[MACE-MPA-0 (machine-learned potential)] TeSe3O in P1, +1% biaxial strain in the (010) plane: cell volume per atom = 28.9 Å3/atom
[rVV10] HgF in I4/mmm: cell volume per atom = 18.9 Å3/atom; vs experimental value: volume 18.25 Å³/atom (diffraction)
[r2SCAN] MgZnO2 in P-6m2, +2.4% uniaxial strain along [1-100]: cell volume per atom = 11.2 Å3/atom
[LDA] Te2AsPCl2 in Pm: cell volume per atom = 24.3 Å3/atom